Simulation summary

PtTe2 [P-3m1] was studied in optB86b-vdW, where its formation energy equals -0.4 eV per atom. When PtTe2 (P-3m1) is measured, the formation enthalpy is -81 kJ/mol (powder, 298.15 K, calorimetry). RbMgGaF₆ [F-43m] was studied in r²SCAN, where its calculated band gap equals 6.9 eV. Within r²SCAN, BaZn(CO₃)₂ [R-3] is found to have a magnetic moment of 0.0 μB per atom. Within r²SCAN, BaNb₂O₃(PO₄)₂ [R32] is found to have a magnetic moment of 0.0 μB per atom. Within our DFT code (r2SCAN), SnS:Na (50% SnSe, [Na] = 10^17 cm⁻³, growth temperature 450 °C, anion share 1) is found to have a log10 of the holes per cm³ of 19.90, a log10 of the compensating charge per cm³ of 12.49, a log10 of the solubility per cm³ of 20.34 and a supersaturation of -0.591 eV. N on O's site in K3OCl [Pnma] was studied in the study of a defect (r2SCAN+rVV10, against HSE06's band edges), where its defect's formation energy in mid-gap, under the growth that favours it equals 2.63 eV. Within r²SCAN, Ce₂Ac₂O₇ [Fd-3m] is found to have a magnetic moment of 0.0 μB per atom. Within r²SCAN, the (101) surface of Mg₂Au [Pnma] is found to have a work function of 3.8 eV. Within r²SCAN, LaCoBN [P4/nmm] is found to have a formation energy of -1.0 eV per atom. Ba2ClF3 [P-3m1] (element: F, temperature: 800, vacancies: 0) was studied in PET-MAD, by classical dynamics, where its activation energy of F's diffusion in the perfect crystal, in dynamics under a universal potential equals 0.73 eV. Within r2SCAN+rVV10, the (0001) surface of Hf₂Se [P-3m1] (another cut) is found to have a surface energy of 1.9 J/m². 20 µm of 3C-AlGaN2, doped to 6e15 cm⁻³ was studied in Quantum ESPRESSO (PBE), where its breakdown voltage equals 2210 V, its peak field at breakdown equals 2.34 MV/cm, its log10 of the tunnelling current at breakdown equals -7.16 A/cm² and its field at which electrons ionise 10⁴ times per cm equals 3.22 MV/cm. Rb₂CaMgCl₆ [P-3m1] was studied in r2SCAN+rVV10, where its magnetic moment equals 0.0 μB per atom. HfNI [R-3m] was studied in rev-vdW-DF2, where its volume equals 21 Å³ per atom. Within HSE06, NaBaH₃ [Pm-3m] is found to have a calculated band gap of 3.1 eV. Al₃As₂P [Cmc2₁] was studied in HSE06, where its calculated band gap equals 2.5 eV. Within HSE06, Ag₃SbS₄ [Pmn2₁] is found to have a calculated band gap of 1.2 eV. Within PBE, AcRu2 [P63/mmc] is found to have a formation energy of 0.1 eV per atom. Within r2SCAN+rVV10, LiScTe2 [P-3m1] is found to have a magnetic moment of 0.0 μB per atom. Within HSE06, with the vacuum from r2SCAN+rVV10, the (0001) surface of Sn₂Sb₂O₃F₁₂ [R-3c] is found to have an ionisation energy by HSE06 of 11.39 eV and an electron affinity by HSE06 at the most stable face of 7.27 eV. BaYAu₂Ge₂ [P-6m2] was studied in PBE, where its density equals 8.59 g/cm³, its energy above competing phases equals 10 meV/atom, its cohesive energy equals 4.03 eV/atom and its states at Fermi level equals 0.59 per eV per atom. ScRh₄In₄ [R-3m] was studied in r²SCAN, where its formation energy equals -0.7 eV per atom. MoS2: monolayer MoS2 with 3 O added, structure 9cad2b was studied in our DFT code (PBEsol), where its energy from the start equals -4.28 eV. Within our DFT code (PBEsol), In2O3: In2O3 with 2 Sn added and 3 In removed, in charge state −1, structure 5093fa is found to have an energy from the start of -0.38 eV. Within r2SCAN+rVV10, the (111) surface of Yb₂RuH₆ [Fm-3m] is found to have an ionization energy of 1.8 eV. GaN doped with barium was studied in VASP (PBE+U), where its level above the valence edge equals 1.216 eV, its barrier to hole capture equals 0.321 eV, its log10 of the hole capture coefficient equals -9.07 cm³/s and its DLTS peak temperature equals 579 K. Within r²SCAN, NiPtSn₂ [Pnnm] is found to have a magnetic moment of 0.0 μB per atom. Within our DFT code (LDA), NiSi₂-contacted silicon with the Pt-first A-type interface and 2/3 Sb occupancy of plane 0 at a doping level of 3×10²⁰/cm³ is found to have an electron barrier of 0.000882 eV, a work of separation of 2.18 J/m², a Fermi level's depth in the slab's own bands of 0.00 eV, a log10 of the n-type contact resistivity of -9.40 Ω cm² and a log10 of the p-type contact resistivity of -8.57 Ω cm². the NC–Si–Si–OH surface dimer was studied in VASP (PBE, half hole), where its N 1s shift equals -0.73 eV, its Si 2p shift of the left atom equals 0.65 eV and its Si 2p shift of the right atom equals 0.87 eV. Within r²SCAN, Pr3Mg2Pd6 [Im-3m] is found to have a density of 7.97 g/cm³, an energy above competing phases of 36 meV/atom and a states at Fermi level of 0.49 per eV per atom. Within our DFT code (PBEsol), Si: the Si(001) surface with 3 Cl added and 2 Si removed, structure ddb08b is found to have an energy from the start of -0.37 eV. Within r2SCAN+rVV10, the (100) surface of NiSbS [P2₁3] (no spin) is found to have a surface energy of 0.7 J/m².